crystal & symmetry & case & theory & remark & result & measured \\
\hline
monoclinic HfZr$_2$TiTe$_8$ & P2/m & at a pressure of 4 GPa & HSE06+D3(BJ) & - & atomic volume 25 Å³ per atom & - \\
tetragonal ordered GeS$_{0.25}$Se$_{0.25}$Te$_{0.5}$ & P$\bar{4}$m2 & - & DFT (r2SCAN) & - & DOS within ~0.2 eV of E$_F$ 0.281 states/eV per atom & - \\
tetragonal Nb$_4$P$_5$ & I4/m & - & DFT (r2SCAN) & - & ρ 5.666 g/cm³; average nearest-neighbour interatomic distance 2.494 Å; cell parameter a 7.870 Å; cell length c 4.983 Å; mean first-shell distance ⟨R⟩ for the P site 2.527 Å & - \\
rhombohedral K$_2$MnGeF$_6$ & R$\bar{3}$ & - & PET-OMat-S (machine-learned potential) & - & atomic volume 16 Å³ per atom & - \\
RhCo2Fe9 & P4/mmm & - & DFT (r2SCAN) & - & ΔH$_f$ 0.7 eV/atom & - \\
Nb$_7$Co$_6$ mu phase & - & - & hybrid DFT (HSE06) & - & ΔH$_f$ 0.1 eV/atom & - \\
monoclinic Ba$_5$SnS$_6$ & C2/m & biaxially strained by +3% in the (100) plane & DFT-PBEsol & - & atomic volume 31 Å³ per atom & - \\
triclinic Al$_2$Si$_4$Se$_{11}$ & P$\bar{1}$ & - & r²SCAN+D3(BJ) & doubtful & hole effective mass (harmonic mean over directions) 1.835 m₀ & - \\
Fe6C3N2 & R-3m & at 2 GPa & DFT (r2SCAN) & - & cell parameter a 3.164 Å; cell length c 34.15 Å; ρ 6.714 g/cm³; average nearest-neighbour interatomic distance 1.826 Å; shortest C nearest-neighbour distance 1.828 Å; maximum distance from C to its first-shell neighbors 1.996 Å & - \\
rhombohedral Sr$_2$PtAl & R3m & biaxially strained by +2.4% in the (0001) plane & DFT-PBEsol & - & calculated band gap 0.0 eV & - \\
Mn5Ga2Ge & I-4m2 & +2% biaxial strain in the (001) plane & HSE12s & not the ground state & magnetic moment per atom 0.0 Bohr magnetons per atom & - \\
Ga2ScB3N6 & P-62m & on the lattice of Ga2AlB3N6 & HSE06+D3 & - & calculated lowest direct bandgap 2.341 eV & - \\
Sc6SnGeS4 & C2/m & -1% uniaxial strain along [010] & DFT-PBEsol & - & DOS within ~0.4 eV of E$_F$ 0.575 states/eV per atom; E(ε) − E(0) 0.415 meV per atom; applied uniaxial stress (σ > 0 for tension) -0.344 GPa & - \\
beta-vanadium(V) oxide & - & biaxially strained by +2% in the (001) plane & B3PW91 & - & calculated lowest direct bandgap 3.407 eV & unstrained V2O5 (Pmmn): smallest direct gap = 2.3 eV (powder, diffuse reflectance) \\
rhombohedral CaLa$_2$TiO$_6$ & R$\bar{3}$ & - & LMBJ & - & calculated lowest direct bandgap 4.239 eV & - \\
rhombohedral Nb$_2$IrCo & R$\bar{3}$m & - & OFR2 & - & magnetic moment per atom 0.0 Bohr magnetons per atom & - \\
cubic silicon ditelluride & Pa$\bar{3}$ & - & TPSS & doubtful: it includes the strain energy of another functional's geometry & energy relative to the 1T phase 149.6 meV per atom & - \\
rhombohedral Ta$_2$Nb$_2$SiC$_2$ & R3m & biaxially strained by -1.2% in the (0001) plane & DFT (r2SCAN) & - & cell parameter a 3.078 Å; cell length c 35.51 Å; ρ 10.26 g/cm³; average nearest-neighbour interatomic distance 2.259 Å; shortest C nearest-neighbour distance 2.166 Å; maximum distance from C to its first-shell neighbors 2.181 Å & - \\
β-lithium phosphate & - & -1% [100] uniaxial strain & DFT (r2SCAN) & - & calculated lowest direct bandgap 6.854 eV & unstrained Li3PO4 (γ, Pnma): band gap = 8.0 eV (single crystal) \\
monoclinic Na$_2$MgZrSeS$_3$ & Pm & - & DFT-PBEsol & - & calculated lowest direct bandgap 0.825 eV & - \\
rhombohedral Al$_4$As$_3$Sb & R3m & -1% [0001] uniaxial strain & DFT-PBEsol & - & atomic volume 24 Å³ per atom & - \\
trigonal Pd2CeCaAs2 & P-3m1, trigonal & - & PET-OMat-S (machine-learned potential) & - & ΔH$_f$ -1.1 eV/atom & - \\
tetragonal uranium nitride chloride & P4/nmm & +3% uniaxial deformation along [001], cell otherwise fixed & DFT-PBEsol & - & magnetic moment per atom 0.7 Bohr magnetons per atom & - \\
triclinic Ga$_3$AuO$_6$ & P$\bar{1}$ & - & MACE-MPA-0 (machine-learned potential) & - & incompressibility 137 GPa & - \\
rhombohedral In$_4$Al$_3$N$_2$Sb$_5$ & R3m & - & DFT-PBEsol & - & atomic volume 26 Å³ per atom & - \\
tetragonal La$_2$Pt$_2$In & P4/mbm & - & DFT-PBEsol & without LO-TO splitting & maximum zone-center phonon frequency (no LO-TO splitting) 155 cm^-1 & - \\
hexagonal FeCoPt$_2$Ni$_2$ & P$\bar{6}$m2 & - & DFT (r2SCAN) & - & atomic volume 13 Å³ per atom & - \\
orthorhombic Ga$_4$Al$_4$P$_5$As$_3$ & Pmm2 & at a pressure of 4 GPa & hybrid DFT (HSE06) & - & onset of the high-absorption region (α ≥ 10/μm) 3.512 eV; reflectance (589 nm) 26.72 %; n at 589 nm 3.140; extinction coefficient k at 589 nm 0.001; n at 193 nm 2.092; extinction coefficient k at 193 nm 2.988 & - \\
orthorhombic Mg$_4$Sn$_3$ & Immm & - & DFT (LDA) & - & DOS within ~0.2 eV of E$_F$ 0.372 states/eV per atom & - \\
RbNaRuF6 & P312 & - & DFT-PBEsol & - & C44 11.62 GPa; highest spin magnetic moment among all atomic sites 1.267 μ_B; Poisson's ratio from the Hill-averaged bulk and shear moduli 0.322; longitudinal sound velocity v$_l$ (polycrystalline) 3.238 km/s; polycrystalline transverse sound velocity 1.660 km/s; Θ$_D$ (elastic) 210.0 K & - \\
trigonal AgNiIn$_2$ & P3m1 & - & DFT-PBEsol & - & calculated band gap 0.0 eV & - \\
cubic Nb$_3$Au & Pm$\bar{3}$n & - & DFT (r2SCAN) & - & cell parameter a 5.214 Å; ρ 11.14 g/cm³; average nearest-neighbour interatomic distance 2.684 Å; shortest Nb nearest-neighbour distance 2.607 Å; maximum distance from Nb to its first-shell neighbors 3.193 Å & a = 5.203 Å (A15, arc-melted, annealed in vacuum 1 week at 1400 C) \\